DFT results

compound  symmetry  case  measured  theory  B0 [GPa]
θ-CuAl2  I4/mcm, No. 140  at 6 GPa  CuAl2 (I4/mcm) at ambient pressure: bulk modulus = 117 GPa (powder, equation of state fit)  PET-OMAD-S (machine-learned potential)  129
hcp cadmium  -  -  bulk modulus = 44.8 GPa (isothermal, piston-cylinder compression)  PBEsol  55
WC-type molybdenum phosphide  -  at 4 GPa  MoP (WC-type hexagonal, P-6m2): bulk modulus = 213 GPa (powder, 300 K, high-pressure synchrotron XRD)  PET-OMAD-S (machine-learned potential)  237
vanadium diboride  P6/mmm, No. 191  on the lattice of TaB2  unstrained VB2 (P6/mmm): bulk modulus = 286 GPa  r2SCAN  145
Al3InSb4  P-43m, No. 215  -  -  PET-OMAD-S (machine-learned potential)  49
GaBP2  R3m  +2% biaxial strain in the (0001) plane  -  PBE+D3(BJ)  94
B2NP  Amm2, No. 38  -  -  GFN1-xTB (tight binding)  169
cubic cadmium fluoride  -  -  bulk modulus = 106 GPa  PBEsol  110
palladium  Fm-3m, No. 225  -  bulk modulus = 180.8 GPa (298 K, isothermal)  r2SCAN  185
Ru2TiTa  P4/mmm, No. 123  -  -  PBEsol  252
silver tantalate  R-3c, No. 167  -  -  PBEsol  199
MoTiN  P3m1, No. 156  -  -  PET-OMat-S (machine-learned potential)  224
Nb2VCN2  P-6m2, No. 187  -  -  r2SCAN  310
silicon carbide  P3m1, No. 156  -  SiC (3C, F-43m): bulk modulus = 227 GPa (Raman)  PBEsol  222
zinc blende aluminum antimonide  -  +3% uniaxial strain along [110]  unstrained AlSb (F-43m): bulk modulus = 58.2 GPa  PBEsol  51
GaInN2  P-4m2, No. 115  +1% biaxial strain in the (110) plane  -  PBEsol  153
Heusler InNi2Mg  -  -  -  PBEsol  122
InAl2P2Sb  I-4m2  -  -  PET-OMAD-S (machine-learned potential)  65
Rb2BrCl  P4/mmm, No. 123  -  -  PBE  13
hexagonal diamond silicon  -  +3% biaxial strain in the (10-10) plane  unstrained Si (Fd-3m): bulk modulus = 98 GPa (isothermal)  PBEsol  75
Co2RuTa  P4/mmm, No. 123  -  -  PBEsol  283
hcp yttrium  -  -  bulk modulus = 40 GPa (hcp, equation of state fit)  PBEsol  42
RuAl  P6_3/mmc, No. 194  on the lattice of AlCu  unstrained RuAl (Pm-3m): bulk modulus = 208 GPa (polycrystal, experimental column of Table 8)  MACE-MPA-0 (machine-learned potential)  229
SnKP  P6_3mc, No. 186  -  -  PBEsol  31
HfZr2NbN4  P-6m2  -  -  r2SCAN  279
K4I3Cl  Pm-3m, No. 221  -  -  PBE  11
IrAgNiAl3  P4mm  -  -  PBEsol  158
2H delafossite copper indium oxide  -  -  -  PBEsol  135
tetragonal germania  -  +1.5% biaxial strain in the (001) plane  unstrained GeO2 (rutile, P42/mnm): bulk modulus = 265 GPa  PBEsol  199
zinc oxide  F-43m, No. 216  -  ZnO (zincite, P63mc): bulk modulus = 142.6 GPa (single crystal, 298 K, adiabatic, constant electric field)  PBEsol  147
PbCl2  Fm-3m  -  PbCl2 (orthorhombic, Pnma): bulk modulus = 28.94 GPa (single crystal, 298 K, adiabatic, Hill average from single-crystal elastic constants, Brillouin scattering)  PBEsol  44
epsilon-zirconium dihydride  -  -  bulk modulus = 119 GPa (body-centred tetragonal, powder, synchrotron X-ray diffraction in diamond anvil cell)  r2SCAN  138